DFT results

Fe11Si5 in Pm-3m; r²SCAN; average volume per atom 10.6 Å³ per atom
TiV2O7 in P21/m; r2SCAN+rVV10; average volume per atom 11.0 Å³ per atom
triclinic LiVO(PO₄); r2SCAN+U; average volume per atom 10.6 Å³ per atom
OsIr2Al2Si4 in C2/m, no spin; r²SCAN; average volume per atom 14.5 Å³ per atom
Rb₃MnO₄ in P2₁/m; r2SCAN+U; average volume per atom 20.6 Å³ per atom
Li₂Th₂CAs₂ in R-3m; r²SCAN; average volume per atom 21.0 Å³ per atom
WCo₃B₂ in P6/mmm; GGA-PBE; average volume per atom 9.6 Å³ per atom
Si₃(NH₃)H₃NBr₆ in P1; r2SCAN+D4; average volume per atom 21.6 Å³ per atom
PbI2 in Cmmm; GGA-PBE; average volume per atom 48.3 Å³ per atom [lab value: PbI2 (R-3m): volume = 41.84 Å³/atom (diffraction)]
AlSbO₄ in P2₁2₁2; r²SCAN; average volume per atom 10.1 Å³ per atom
RbLiSb₂O₆ in R-3; r2SCAN+rVV10; average volume per atom 13.7 Å³ per atom
Ba₅Pt₂Tl in I4/mcm; r²SCAN; average volume per atom 37.4 Å³ per atom